Bi2Sb4SeTe8 in Cm, +4.5% biaxial strain in the (100) plane / PBE+D3(BJ) / volume per atom 32.9 A^3/atom
rutile TiO2 in P42/mnm, +4.5% shear strain between [001] and [100] / GFN1-xTB (tight binding) / hole effective mass mh* harmonically averaged over directions 0.867 m_e / ΔE vs. the undeformed cell 5.992 meV per atom / tangential stress 4.603 GPa [expt.: unstrained TiO2 (anatase, I41/amd): hole mass = 0.8 m_e]
NaMnF4 in P21/c, spins ferromagnetic / r2SCAN meta-GGA / maximum site-projected spin moment 3.761 μB [expt.: NaMnF4 (P21/c): ordered moment = 3.5 μB (for Mn, 4 K, neutron powder diffraction)]
BaMnSb2 in I4/mmm, +1.5% uniaxial strain along [110], other dimensions held / DFT (PBE) / maximum site-projected spin moment 3.792 μB / ΔE vs. the undeformed cell 1.667 meV per atom / uniaxial stress (tension positive) 1.133 GPa [expt.: BaMnSb2 (I4/mmm): ordered moment = 3.95 μB (for Mn, at 4 K, by neutron diffraction, on a single crystal)]